Simulation summary

Calculations on B2O3 (Pbcn) with r²SCAN yield an atomic volume of 7.5 Å3/atom. Measurements on B2O3 (P3121) find a volume of 9.05 Å³/atom (diffraction).
With HSE, we obtain for Li3Fe(O2)3 (P6322) an atomic volume of 9.7 Å3/atom.